DFT results

When Heusler YAu2In in Fm-3m is calculated with DFT-PBEsol, the atomic volume is 20.4 Å³ per atom. When it is measured, the volume is 20.58 Å³/atom (diffraction). We ran DFT-r2SCAN on Sc4Cu3Au intermetallic in Im-3m, #229 and found that its atomic volume is 17.7 Å³ per atom. When Cu3Au-type Pt3In (-1% (001) biaxial strain) is calculated with DFT (LDA), the atomic volume is 15.4 Å³ per atom. Experiment gives unstrained Pt3In (Pm-3m) a volume of 15.86 Å³/atom (diffraction). When InAlO3 in R3m (-1.5% biaxial strain in the (0001) plane) is calculated with PET-OMAD-S+D3(BJ) (machine-learned potential), the atomic volume is 10.6 Å³ per atom.